compound; space group; method; remark; theoretical band gap [eV]; measured
ScSbO₃; R-3; DFT-HSE06; -; 3.97; -
VReS₄ (vanadium rhenium sulfide); Pbcm; r2SCAN+rVV10; -; 0.80; -
Cs₅GeAs₃; Pnma; DFT-HSE06; -; 1.27; -
Hf₅CN₄; I4/m; DFT-r2SCAN; -; 0.00; -
FeRuSi₄ (iron ruthenium silicide); Cmce; DD-r2SCANH with spin-orbit coupling; -; 0.76; -
DyLuZn2Ga2; P3m1; DFT-r2SCAN; 4f levels left out; 0.00; -
SrHgB2O5; P-1; DFT-HSE06; -; 4.03; -
NaYO2; R-3m; r2SCAN+rVV10; -; 5.12; -
LuTiTaO₆ (lutetium titanium tantalum oxide); Pna2₁; DFT-HSE06; -; 4.95; -
Cs3BaBi4O12; Im-3m; r2SCAN+rVV10; -; 0.00; -
Na₂LaAgB₂O₆; P2₁/c; DFT-HSE06; -; 3.99; -
WMoS4; P-6m2; DFT-HSE06; -; 1.34; WMoS4 (alloy, P63/mmc): band gap = 1.4 eV (photoluminescence at ambient conditions)
MnPdO₄ (manganese palladium oxide); P2₁2₁2; r2SCAN+U; -; 0.78; -
Zn2GeAs2I2; P-4m2; DFT-HSE06; -; 1.25; -
HfSnS3; R-3; DFT-HSE06; -; 1.28; -
Si7Se12S2; Ibam; DFT-HSE06; -; 3.28; -